GGA-PBEsol gives ordered Sn₀.₃₇₅Ge₀.₆₂₅ in Pm a mean atomic volume of 27.1 A^3/atom.

rigid-ion Morse (force field) predicts that CaAl₂ZrO₆ in R32 has a mean atomic volume of 9.9 A^3/atom.

r²SCAN predicts that ordered Ga₀.₃₇₅Al₀.₆₂₅As in P3m1 ((112̄0) plane strained biaxially by +1.2%) has a mean atomic volume of 23.2 A^3/atom.

PET-OMat-S (machine-learned potential) predicts that In₂GaS₃ in Immm ((001) plane strained biaxially by +1.5%) has a mean atomic volume of 22.4 A^3/atom.

GGA-PBE predicts that ordered Na₀.₅Li₀.₅IrO₂ in P2/m ((010) plane strained biaxially by +2.4%) has a mean atomic volume of 11.3 A^3/atom.

GGA-PBEsol gives cubic perovskite rubidium triiodoplumbate a mean atomic volume of 48.9 A^3/atom.

As measured, Rb2KScF6 (Fm-3m) has a volume of 18.34 Å³/atom (300 K, diffraction). WC predicts that elpasolite Rb₂KScF₆ in Fm3̄m has a mean atomic volume of 18.3 A^3/atom.

GFN1-xTB (tight binding) predicts that tungsten sulfide selenide in P6̄m2 has a mean atomic volume of 17.9 A^3/atom.